Computed values

r²SCAN gives Ni₂Cu₄Ga₆Al₃ (P4/mmm, #123) a volume of 14 Å³ per atom.

r²SCAN predicts that Hf₃C₂N (Immm, #71) has a volume of 12 Å³ per atom.

r²SCAN predicts that TiWNi₆ (P-6m2, #187) has a volume of 12 Å³ per atom.

r2SCAN+rVV10 gives MgInAlS4 (P2/m) a volume of 22 Å³ per atom.

r2SCAN+rVV10 predicts that TlErSe₂ (R-3m, #166) has a volume of 28 Å³ per atom.

r2SCAN+rVV10 predicts that GaAs (P42/mnm) has a volume of 24 Å³ per atom. Measurements on GaAs (F-43m) find a volume of 22.59 Å³/atom (diffraction).

r²SCAN predicts that TmZr3 (Pm-3m) has a volume of 25 Å³ per atom.

r2SCAN+rVV10 predicts that Ag₃Au₃Ge₁₀P₁₂ (R3m, #160) has a volume of 20 Å³ per atom.